Simulation summary

[DFT (PBE)] Ru₃Ir(100) (#44), 8.1 Å film (remark: doubtful: it includes the strain energy of another functional's geometry): surface formation energy = 3.48 J/m2
[MACE-MPA-0 (machine-learned potential)] Cu3Au-type MnNi₃: average volume per atom = 11.4 A^3/atom [experiment: volume = 11.60 Å³/atom (diffraction)]
[PBEsol+D3(BJ)] SnSiO₄(100) (#113), 9.1 Å film: E_vac − E_CBM = 5.66 eV
[DFT (PBEsol)] Zr₂Al (#140), neutral vacant aluminum site (Va_Al), under -0.8% of biaxial strain in the (001) plane, 24-atom cell: average nearest-neighbor outward relaxation at the defect site = -0.010 Å, largest displacement of a host atom = 0.041 Å
[DFT (PBE)] wurtzite HgS (P63mc), (10-10) surface, 14.7 Å film: mean distance to the closest neighbouring atom = 2.540 Å, vertical distance between the film's topmost and bottommost nuclei = 12.65 Å, separation of the closest pair of atoms = 2.456 Å
[RPBE] WMo3N2 (Imm2), (100) surface, 4.2 Å film: work function = 3.34 eV
[DFT (PBEsol)] PdPt₂SeS₅, sheet (remark: doubtful: the cell and its end members may not have kept one structure): ΔE_mix vs. isostructural 2D Pt₃SeS₅ and 2D Pd₃SeS₅ = 0.321 meV/atom
[DFT (PBE)] MoRu(112̄0) (#187), 5.5 Å film: D(E) averaged from about 0.2 eV below to about 0.2 eV above EF = 1.182 states/eV per atom
[HSE06 hybrid DFT] Cd₂SSe(112̄0) (#156), 8.4 Å film: E_vac − E_CBM = 3.86 eV
[DFT (PBE)] rock-salt stannous selenide (#225), indium incorporated on the tin sublattice (In_Sn), 1 in 16 (remark: doubtful): net spin magnetisation per cell = 0.402 μ_B, largest single-site spin moment (m_max) = 0.076 μ_B
[WC] Ti₃CN₂(001) (#71), 18.2 Å film (remark: doubtful: it includes the strain energy of another functional's geometry): surface formation energy = 3.03 J/m2
[r2SCAN meta-GGA] C40 NbSi2 (P6222), Ta substituting for Nb, 11.1% Ta: D(E) averaged from about 0.4 eV below to about 0.4 eV above EF = 0.298 states/eV per atom
[PBE+D3] MgCdZnTe₃(112̄0) (#156), 6.8 Å film: theoretical band gap Eg = 1.82 eV
[DFT (PBEsol)] InGa₃Al₂N₆ (#115), mercury incorporated on the indium sublattice (Hg_In), 1 in 4 (remark: doubtful): net spin magnetisation per cell = 0.335 μ_B, largest single-site spin moment (m_max) = 0.056 μ_B
[DFT (PBEsol)] CuPt-ordered InGaSb₂(112̄0), 6.7 Å film: mean distance to the closest neighbouring atom = 2.696 Å, vertical distance between the film's topmost and bottommost nuclei = 5.178 Å, separation of the closest pair of atoms = 2.637 Å
[r2SCAN meta-GGA] hexagonal trisodium bismuthide(0001) (#194), 4.8 Å film (remark: doubtful): separation of the closest pair of atoms = 3.047 Å
[r²SCAN+SOC] VMoN₂ (#187), tin incorporated on the molybdenum sublattice (Sn_Mo), 1 in 8 (remark: doubtful: the average over energy may be far from the value at the Fermi level itself, and can even change the other way): D(E) averaged from about 0.4 eV below to about 0.4 eV above EF = 0.477 states/eV per atom
[HSE06 hybrid DFT] half-Heusler TiPtGe(110) (#216), 4.2 Å film (remark: doubtful: the step to a band edge, which was taken from another method's bands, may not hold here): theoretical band gap Eg = 0.65 eV
[revPBE] ZnTe (F-43m), neutral Zn vacancy, 32-atom cell, Zn-rich (remark: doubtful: it includes the strain energy of another functional's geometry): formation energy E_f = 2.03 eV
[rev-vdW-DF2] HfTiZrSe₄Te₂ (#8): D(E) averaged from about 0.4 eV below to about 0.4 eV above EF = 0.286 states/eV per atom, energy of mixing ΔE_mix (reference states: Hf₂ZrSe₄Te₂ and Ti₂ZrSe₄Te₂, both in space group C2/m) = 4.261 meV/atom
[r2SCAN meta-GGA] TaSi₂ (tantalum disilicide) (#151), zirconium incorporated on the tantalum sublattice (Zr_Ta), 1 in 9: D(E) averaged from about 0.4 eV below to about 0.4 eV above EF = 0.268 states/eV per atom
[DFT (PBEsol)] A15 Zr3Au (Pm-3n), Ni substituting for Au, 1 in 8: energy of substitution = 1.36 eV
[DFT (PBEsol)] La4HfZr3O14 (R-3m): me* = 0.95 m0
[DFT (PBEsol)] Sn4Si4C5Ge3 (Pm), N substituting for C (next to 2 Si and 2 Sn), 1 in 10: energy of substitution = -0.93 eV
[r2SCAN meta-GGA] HfTiGeSi3 (C2), (100) surface, 4.3 Å film: D(E) averaged from about 0.2 eV below to about 0.2 eV above EF = 0.458 states/eV per atom
[r2SCAN meta-GGA] MgZn2O3 (Pmm2), neutral Zn vacancy (site 1 of 3), 24-atom cell: average nearest-neighbor outward relaxation at the defect site = 0.237 Å, largest displacement of a host atom = 0.284 Å
[DFT-LDA] ZnSe (zinc monoselenide), (110) film, about 8 Å thick: E_vac − E_CBM = 4.06 eV
[MACE-MPA-0 (machine-learned potential)] NiAs₂ (nickel diarsenide) (#225), (111)-oriented surface, 13.4 Å film: surface formation energy = 0.34 J/m2
[SevenNet-0 (machine-learned potential)] Al₂GaF₉ (#164): bulk modulus B = 114 GPa
[SevenNet-0 (machine-learned potential)] Li₄AlTaO₆ (#38): average volume per atom = 10.9 A^3/atom
[DFT (PBEsol)] Li₄OI₂, neutral vacant lithium site (Va_Li) (9-fold site) in a sheet, 28-atom cell (remark: doubtful: a label or description may not fit the structure that was computed): average nearest-neighbor outward relaxation at the defect site = 0.150 Å
[AM05] CrF₃ (chromic fluoride) (#167), (101̄0)-oriented surface, 7.1 Å film: largest single-site spin moment (m_max) = 2.877 μ_B